First-principles data

We ran PW91 on P2-NaCoO2 (No. 194) and found that its calculated largest spacing between adjacent energy levels near the Fermi level is 0.896 eV and its calculated energy gap between occupied and unoccupied states is 0.896 eV.
We ran LDA on a sheet of CdCl2-type CoCl2 (R-3m) (2 layers) and found that its calculated bandgap is 0.00 eV. Experimentally, CoCl2 (R-3m) has a band gap of 3.9 eV (film, 1 layer, scanning tunnelling spectroscopy at low temperature).